Calculated properties

monoclinic SbTeI (C2/m)
functional: optB88-vdW
a: 13.903 Å
unit cell dimension b: 4.286 Å
cell parameter along the c axis: 9.366 Å
lattice angle β: 128.47 deg
experiment: a = 13.698, b = 4.229, c = 9.191 Å (monoclinic, single crystal, single-crystal XRD, on the paper's own axes)

tetragonal BaCuTeF (P4/nmm)
functional: SCAN
a: 4.396 Å
cell parameter along the c axis: 9.405 Å
experiment: a = 4.43, c = 9.371 Å (cell quoted from ICSD entry 245624)

monoclinic ICl (P2_1/c)
functional: PBE+D3
a: 11.875 Å
unit cell dimension b: 4.357 Å
cell parameter along the c axis: 11.788 Å
lattice angle β: 116.10 deg

Cs2Cd3Te4 (Ibam)
functional: AM05
a: 6.773 Å
unit cell dimension b: 13.268 Å
cell parameter along the c axis: 15.592 Å
experiment: a = 6.667, b = 13.01, c = 15.39 Å (diffraction, on the paper's own axes)

pyrite-type PtSb2 (Pa-3)
functional: AM05
a: 6.453 Å
experiment: a = 6.43 Å (powder X-ray diffraction with silicon standard)

monoclinic Tl2TeI6 (P2_1/c)
functional: revTPSS
a: 7.732 Å
unit cell dimension b: 8.669 Å
cell parameter along the c axis: 13.551 Å
lattice angle β: 124.24 deg
experiment: a = 7.765, b = 8.174, c = 13.756 Å (X-ray powder diffraction, on the paper's own axes)

beta-AgI (P63mc)
functional: HSE06
a: 4.684 Å
cell parameter along the c axis: 7.644 Å
experiment: a = 4.58, c = 7.494 Å (wurtzite, 298 K)

NdScO3 (Pnma)
functional: revPBE
a: 5.866 Å
unit cell dimension b: 8.144 Å
cell parameter along the c axis: 5.638 Å
experiment: a = 5.777, b = 8.005, c = 5.577 Å (diffraction, on the paper's own axes)

orthorhombic K3SbS4 (Cmc2_1)
functional: revPBE
a: 11.243 Å
unit cell dimension b: 11.817 Å
cell parameter along the c axis: 7.998 Å
experiment: a = 10.731, b = 11.279, c = 7.709 Å (powder, 295 K, synchrotron X-ray diffraction, on the paper's own axes)

inverse spinel CoFe2O4 (Imma)
functional: HSEsol
a: 5.879 Å
unit cell dimension b: 5.838 Å
cell parameter along the c axis: 8.320 Å

triclinic CsCuS6 (P-1)
functional: r²SCAN
a: 7.285 Å
unit cell dimension b: 10.847 Å
cell parameter along the c axis: 11.254 Å
unit-cell parameter α: 74.42 deg
lattice angle β: 84.89 deg
γ: 77.94 deg

triclinic NaYbP2S6 (P-1)
functional: optB86b-vdW
a: 6.817 Å
unit cell dimension b: 7.059 Å
cell parameter along the c axis: 9.052 Å
unit-cell parameter α: 87.83 deg
lattice angle β: 87.34 deg
γ: 89.05 deg